DFT results

In experiments on RbH (Fm-3m), the bulk modulus is 10 GPa (powder, high-pressure X-ray diffraction). Within PBEsol, rock salt rubidium hydride is found to have a B0 of 12 GPa.

Within rVV10, trigonal PtTiS4 (P-3m1) is found to have a B0 of 46 GPa.

Within PBEsol, Ta3NbW4 (P4/mmm) is found to have a B0 of 260 GPa.

trigonal Ni4PdCo (P3m1) was studied in EAM (force field), where its B0 equals 166 GPa.

Within MACE-MPA-0 (machine-learned potential), orthorhombic CuSr2 (Pnnm) is found to have a B0 of 19 GPa.

trigonal BiPbPtO6 (P312) was studied in SG4, where its B0 equals 83 GPa.

Within PBEsol, tetragonal ScYOSe2 (P4/nmm) is found to have a B0 of 76 GPa.

Within MACE-MPA-0 (machine-learned potential), Li2CdSnTe2Se2 (Fmm2) is found to have a B0 of 26 GPa.

orthorhombic VNb2B4 (Immm) was studied in PBEsol, where its B0 equals 282 GPa.

Within PET-MAD-S 1.6 (machine-learned potential), tetragonal CuPdPtHf (I-4m2) is found to have a B0 of 176 GPa.

Within HSE12s, orthorhombic NiTaHfSi3 (Amm2) is found to have a B0 of 159 GPa.

trigonal Zn4CdMgTe6 (P3m1) was studied in PET-OMAD-S (machine-learned potential), where its B0 equals 44 GPa.

Within HSE06, monoclinic BiAl3InAs3 (Pm) is found to have a B0 of 62 GPa.

BaSrCa2Sn2 (Pmn21) was studied in PET-MAD-S 1.6 (machine-learned potential), where its B0 equals 30 GPa.

Within PET-OMat-S (machine-learned potential), Pd9AgAu2 (P-3m1) is found to have a B0 of 157 GPa.

Within PBEsol, CuAlSnS4 (I-4) is found to have a B0 of 42 GPa.

tetragonal HfCaSb (P4/nmm) was studied in PET-OMat-S (machine-learned potential), where its B0 equals 61 GPa.

orthorhombic Ga5N4Sb (Imm2) was studied in PET-MAD-S 1.6 (machine-learned potential), where its B0 equals 127 GPa.

rhombohedral AuCs2F (R-3m) was studied in WC, where its B0 equals 16 GPa.

Within PBEsol, Cs3AgTe (P63/m) is found to have a B0 of 13 GPa.

Within PBEsol, ScHfAu2 (Fm-3m) is found to have a B0 of 139 GPa.

Within PBEsol, tetragonal ZnLiSr (P4/nmm) is found to have a B0 of 23 GPa.

Within HSE12, monoclinic Cd3MgSeSTe2 (Pm) is found to have a B0 of 47 GPa.

Within PBEsol, Ti2WAl (P4/mmm) is found to have a B0 of 154 GPa.